Computed values

Crystal; Symmetry; Case; Functional; Remark; Result; lab value
pyrochlore Sc₂Ge₂O₇; -; -; r2SCAN+rVV10; -; total magnetic moment per atom 0.00 Bohr magnetons per atom; -
orthorhombic La₂GaTe; Cmcm, #63; -; r2SCAN; -; volume 31.6 Å³ per atom; -
trigonal Rb₃NaW₂O₈; P3̄m1, #164; -; r2SCAN+rVV10; -; "crystallographic density D_x 5.14 g/cm^3; formation energy ΔE_cp relative to the most competing phases 0 meV atom⁻¹; energy of cohesion 5.46 eV atom⁻¹"; -
cubic SrPtGa; P2₁3, #198; -; r2SCAN; -; volume 25.1 Å³ per atom; -
antiperovskite Ca₃PbO; -; (100) surface; r2SCAN; -; WF 1.87 eV; Ca3PbO (Pm-3m): work function 3.5 eV (single crystal, (001) face, UPS)
monoclinic Sr₅FeMo₄O₁₅; C2/m, #12; -; r2SCAN; the magnetic order is undecided; "maximum local moment m_max 3.73 μ_B; magnetic polarization J 0.00 T; absolute spin polarisation at the Fermi level 0.00 %; energy of the lowest non-ferromagnetic order relative to the ferromagnetic state -32 meV per magnetic atom"; -
orthorhombic LaGaO3; Pnma; -; fully quasi-harmonic phonons in HSE06 (with r2SCAN's k-mesh correction); -; α_V/3 (300 K, full QHA, HSE06) 7.7 ×10⁻⁶ K⁻¹; linear thermal expansion coefficient 10 10⁻⁶/K (orthorhombic perovskite)
Sc5SnTe5; C2/m; -; r2SCAN; -; enthalpy of formation -1.29 eV atom⁻¹; -
monoclinic Cu₂ZnSiTe₂S₂; C2, #5; -; a search for surface states (r2SCAN); a learned potential puts a cut that couldn't be used 0.09 J/m² lower; surface band gap (semilocal DFT) 0.41 eV; -
tetragonal Hg₅TeS₄; I4̄m2, #119; (001) surface; r2SCAN+rVV10; -; γ_surf 0.25 J/m²; -
cubic CdSc₂S₄; Fd3̄m, #227; (100) surface, another cut; r2SCAN; may be polar; γ_surf 0.80 J/m²; -
A15 Ta₃Sn; -; -; r2SCAN; -; volume 18.5 Å³ per atom; volume 18.36 Å³/atom (diffraction)
Pt2ZrAl; P63/mmc; no spin; r2SCAN; -; enthalpy of formation -1.24 eV atom⁻¹; -
normal spinel MnGa₂O₄; -; -; r2SCAN+rVV10; -; enthalpy of formation -2.13 eV atom⁻¹; -
orthorhombic BaIrGa₃; Imma, #74; -; r2SCAN+rVV10; -; "elongation of the Wulff polyhedron 1.03; Wulff shape flatness 1.09; surface area fraction of the dominant form on the equilibrium crystal shape 40 %; mean surface energy of the equilibrium morphology 1.046 J/m²; energy of formation of a 5 nm nanocrystal -0.398 eV atom⁻¹; Wadell sphericity of the Wulff polyhedron 0.91"; -
monoclinic Ag₂HgGeSeS₃; Cm, #8; (010) surface; r2SCAN+rVV10; perhaps lowered by a distortion; γ_surf 0.48 J/m²; -
TiCoSi; P-62m; (11-21) surface; r2SCAN; -; "energy of hydrogen adsorption with the regularized-restored SCAN (r²SCAN) functional -1.03 eV; energy of sulfur adsorption with the regularized-restored SCAN (r²SCAN) functional -2.61 eV; E_ads(H) − E_ads(S) (r2SCAN) 1.58 eV"; -
rhombohedral TiVO₃; R3̄, #148; -; r2SCAN; -; calculated band gap 0.62 eV; -
orthorhombic SrSnO₂; Pmmn, #59; (001) surface; r2SCAN+rVV10; -; γ_surf 0.22 J/m²; -
Sc2Ni2Sn; P4/mbm; -; r2SCAN; -; "crystallographic density D_x 6.44 g/cm^3; formation energy ΔE_cp relative to the most competing phases 12 meV atom⁻¹; energy of cohesion 4.72 eV atom⁻¹; total DOS at the Fermi energy 0.70 per eV per atom"; -
tetragonal CaCu₂O₄; I4₁/a, #88; -; a search for surface states (r2SCAN); may differ on a face or cut of like energy; surface band gap (semilocal DFT) 0.90 eV; -
orthorhombic Sr₂Ge; -; -; DD-RSH-CAM; -; calculated electronic band gap from the dielectric-dependent range-separated hybrid DD-RSH-CAM 0.75 eV; -
Lu2Se2S; Fddd; (100) surface; band alignment in G0W0 (on r2SCAN's bands); -; "G0W0 ionization potential 6.53 eV; G0W0 electron affinity of the most stable surface 3.90 eV"; -
tetragonal PrIr₂Zn₄; P4₂/mnm, #136; -; r2SCAN; -; volume 17.1 Å³ per atom; -